Computed values

formula & space group & case & method & remark & result & observed \\
\hline
Sr$_2$MgReO$_6$ & Fm$\bar{3}$m & - & r2SCAN & doubtful & density of states within about 0.4 eV of the Fermi level 0.276 states/eV per atom; spin polarisation near the Fermi level 89.46 % & - \\
titanium orthosilicate & Cmmm & - & PET-OMat-S (machine-learned potential) & - & volume 9 Å³ per atom & - \\
Cd$_3$S$_2$Se & P3m1 & - & PBE & - & calculated band gap 0.7 eV & - \\
ramsdellite manganese dioxide(001) surface & - & 4.6 Å film & PW91 & not the ground state & net magnetic moment 1.0 μB per atom & - \\
hexagonal close-packed lithium(0001) surface & - & 5.1 Å film & rSCAN & - & density of states within about 0.2 eV of the Fermi level 0.502 states/eV per atom & - \\
SnSi$_7$ & P$\bar{4}$3m & substitutional In on the Si site (In$_{Si}$) (next to 4 Si), 1 in 28 & LDA & - & calculated gap between filled and empty levels 0.000 eV & - \\
InGaPAs & P3m1 & (11-20) surface, 4.1 Å film & HSEsol & - & calculated smallest direct gap 2.527 eV & - \\
L12 Fe$_3$Ge & - & substitutional As on the Ge site (As$_{Ge}$), 25% As & PBEsol & - & density of states within about 0.4 eV of the Fermi level 0.949 states/eV per atom; spin polarisation near the Fermi level -43.48 %; net spin moment of the cell 25.37 μB; largest spin moment on one atom 2.161 μB & - \\
InGaAlAs$_3$ & - & film with its surfaces parallel to the (100) planes, about 8 Å thick ({100} on the underlying tetragonal axes), with P for the outermost As & LDA & - & ionization potential 5.3 eV & - \\
Ta$_2$NbN$_3$ & - & film with its surfaces parallel to the (10$\bar{1}$0) planes, about 14 Å thick (on the ordered crystal's own axes) & LDA & - & work function 4.9 eV & - \\
KCaCO$_3$F(11$\bar{2}$0) surface & P$\bar{6}$m2 & 7.7 Å film & vdW-DF-cx & - & surface energy 0.6 J/m² & - \\
SrHfC3N6 & R3 & - & PBEsol & - & lattice constant a 6.474 Å; lattice constant c 14.49 Å & - \\
HfO2 & P21212 & - & GLLB-SC & - & calculated band gap 6.7 eV & HfO2 (monoclinic, P21/c): band gap 5.7 eV \\
Cu4BrCl3 & P-43m & - & r2SCAN & - & bulk modulus 55 GPa & - \\
AlSb$_2$BiTe$_5$ & P3m1 & neutral Te-on-Bi antisite defect (Te$_{Bi}$), 36-atom cell, from the pure elements & SevenNet-l3i5 (machine-learned potential) & doubtful: it includes the strain energy of another functional's geometry & formation energy 0.3 eV & - \\
As1 Br3 Cl2 Mg4 & P-62m, #189 & Cu on the Mg site (next to 2 As and 3 Br), 6.25% Cu & HSE06 & doubtful: the cell's symmetry or starting geometry may have kept it from a lower structure & calculated widest gap near the Fermi level 1.724 eV; calculated gap between filled and empty levels 1.115 eV; largest spin moment on one atom 0.296 μB & - \\
ScGaO$_3$ & R3c & substitutional N on the O site (N$_{O}$), 8.33% N & PBE & - & lattice constant a 5.240 Å; lattice constant c 14.04 Å; mean distance from the doped site to its 4 nearest neighbours 2.144 Å; change in volume per atom 1.409 % & - \\
gallium arsenide(110) surface & - & 4.1 Å film & HSE06@PBE & - & calculated smallest direct gap 2.459 eV & bulk GaAs (zincblende, F-43m): band gap 1.42 eV (300 K, spectroscopic ellipsometry) \\
TaWMo & - & film with its surfaces parallel to the (100) planes, about 8 Å thick (on the ordered crystal's own axes), with Nb for the outermost Mo & PBEsol & - & work function 4.1 eV & - \\
IrMoO5 & Amm2 & neutral Ir vacancy, under +1.2% of biaxial strain in the (001) plane (on the ordered crystal's own axes), 28-atom cell, from the pure elements & PBE & doubtful: it includes the strain energy of another functional's geometry & formation energy 1.6 eV & - \\
rock-salt lead selenide(001) surface & Fm$\bar{3}$m & 15.4 Å film & SCAN & - & ionization potential 4.6 eV & - \\
ScNbCo2Sb2 & R3m & Hf substituting for Sc, 1 in 4 & rev-vdW-DF2 & doubtful: it includes the strain energy of another functional's geometry & substitution energy 1.0 eV & - \\
InGaN$_2$ & R3m & - & PBE0 & - & calculated gap between filled and empty levels 1.774 eV & - \\
Al$_2$PAs & Pm & - & PBEsol & - & formation energy -0.5 eV per atom & - \\